Simulation summary

MACE-MPA-0 (machine-learned potential) run on isoferroplatinum (FePt3) (remark: not the ground state) finished: volume = 15 Å^3/atom [experiment: volume = 14.42 Å³/atom (diffraction)]
LDA run on SnSi3 in P-4m2 finished: volume = 23 Å^3/atom
GGA-PBE run on Cd2LaTaN4 in I-4m2 finished: volume = 15 Å^3/atom
SCC-DFTB (tight binding) run on bcc Ag finished: volume = 19 Å^3/atom [experiment: Ag (Fm-3m): volume = 16.87 Å³/atom (diffraction)]
GGA-PBEsol run on Nb2SiS in Imm2 finished: volume = 16 Å^3/atom
vdW-DF-C09 run on hexagonal Mn5Si3 in P63/mcm (remark: doubtful) finished: volume = 11 Å^3/atom [experiment: volume = 12.38 Å³/atom (diffraction)]
GGA-PBEsol run on In1 N4 Sc3 in R-3m, P = 15 GPa finished: volume = 11 Å^3/atom
GGA-PBE run on Rh1 Ru3 in P-6m2 finished: volume = 14 Å^3/atom
LAK run on wurtzite GaN in P63mc finished: volume = 12 Å^3/atom [experiment: volume = 11.52 Å³/atom (diffraction)]
MACE-MPA-0 (machine-learned potential) run on Mo2 N3 V1 in P-6m2 finished: volume = 10 Å^3/atom
r²SCAN run on rock-salt SrO in Fm-3m finished: volume = 17 Å^3/atom [experiment: volume = 17.18 Å³/atom (diffraction)]
SevenNet-0 (machine-learned potential) run on Hf2 N4 Ti1 Zr1 in R3m, +1.5% strain applied along the [11-20] axis finished: volume = 11 Å^3/atom
MACE-MPA-0+D3(BJ) (machine-learned potential) run on Sc3In2N5 in I4/mmm, +3% biaxial strain in the (001) plane finished: volume = 12 Å^3/atom
SevenNet-l3i5 (machine-learned potential) run on epsilon-ZrH2 in I4/mmm finished: volume = 9 Å^3/atom [experiment: volume = 9.13 Å³/atom (diffraction)]
PET-MAD-S 1.6 (machine-learned potential) run on Ag1 Co6 Nb3 W3 in Cm finished: volume = 14 Å^3/atom
RPBE run on Mo1 N2 Nb1 in Pmm2 finished: volume = 11 Å^3/atom
SevenNet-0 (machine-learned potential) run on CaCuAlSb2 in P3m1, +1.5% biaxial strain in the (0001) plane finished: volume = 27 Å^3/atom
optB88-vdW run on C1 Si5 in I-4m2, +1% strain applied along the [001] axis finished: volume = 17 Å^3/atom
PBE+D3(BJ) run on C1 Ge1 Si2 in P-4m2 finished: volume = 15 Å^3/atom
GGA-PBEsol run on hexagonal close-packed Zn, P = 15 GPa finished: volume = 12 Å^3/atom [experiment: Zn (P63/mmc) at ambient pressure: volume = 15.21 Å³/atom (diffraction)]
SevenNet-l3i5 (machine-learned potential) run on InGaSb2 in P3m1, at 6 GPa finished: volume = 29 Å^3/atom
MACE-MPA-0 (machine-learned potential) run on Br1 In2 N1 in R3m, P = 1 GPa finished: volume = 24 Å^3/atom
rVV10 run on Pt1 Si1 in Pm-3m finished: volume = 15 Å^3/atom [experiment: Pt1 Si1 (Pnma): volume = 14.95 Å³/atom (diffraction)]
EAM (force field) run on Co5Pd in P-3m1, -2.4% uniaxial strain along [1-100] finished: volume = 12 Å^3/atom
PET-OMat-S (machine-learned potential) run on Se4 Ta1 in P4/mcc finished: volume = 23 Å^3/atom
r²SCAN run on As1 Si1 V6 in Pm-3, -1.5% strain applied along the [001] axis finished: volume = 13 Å^3/atom
GGA-PBEsol run on TaNb3WC5 in R3m finished: volume = 11 Å^3/atom
PET-OMat-S (machine-learned potential) run on Mo2Ni3Ag3 in Pm finished: volume = 15 Å^3/atom
SevenNet-0 (machine-learned potential) run on As3 Bi1 Ga4 in Pmm2, under biaxial strain of -0.75% in the (001) plane finished: volume = 26 Å^3/atom
GGA-PBEsol run on In4Ga2SbAs5 in C2 finished: volume = 27 Å^3/atom
SevenNet-0 (machine-learned potential) run on GeZr3O8 in Pmm2 finished: volume = 12 Å^3/atom [experiment: GeZr3O8 (I-42m): volume = 10.91 Å³/atom (diffraction)]
PET-OMAD-S (machine-learned potential) run on Cd1 Se1 Te5 Zn5 in P3m1, under biaxial strain of +0.8% in the (11-20) plane finished: volume = 28 Å^3/atom